PET-OMAD-S (machine-learned potential) gives B2 ScAg in Pm-3m (under uniaxial strain of +3% in the [001] direction, other dimensions fixed) a lowest q = 0 optical phonon frequency ν_opt (minus sign if imaginary) of 159.6 cm^-1.

GGA-PBEsol predicts that ordered Sc0.5In0.5N in P4/mmm (SL with (m, n) = (1, 1)) has a CBM effective mass of 0.11 mₑ.

PET-OMAD-S (machine-learned potential) gives LiHF2 in I4/mcm an atomic volume of 8 A^3/atom.

GGA-PBEsol gives 3R-calcium disilicide in R-3m an atomic volume of 22 A^3/atom. When CaSi2 (P-3m1) is measured, the volume is 22.25 Å³/atom (diffraction).

GGA-PBEsol predicts that inverse perovskite Sr3PbO has an aggregate compressional wave velocity V_P of 4.005 km/s, a transverse acoustic velocity v_T in polycrystalline form of 2.492 km/s and a Debye characteristic temperature from elastic data of 272.9 K.

PET-OMAD-S (machine-learned potential) gives MgZnTe2 in P3m1 (remark: without LO-TO splitting) a highest phonon wavenumber at q = 0 (without LO–TO splitting) of 261 cm^-1.

r²SCAN gives hcp strontium in P63/mmc an intrinsic resistivity at 300 K of 12 μΩ-cm. In the lab, Sr (fcc, Fm-3m) shows a resistivity of 13.4 μΩ cm (293 K).

GGA-PBEsol predicts that RbBiS2 in R-3m (remark: without LO-TO splitting) has a highest phonon wavenumber at q = 0 (without LO–TO splitting) of 250 cm^-1.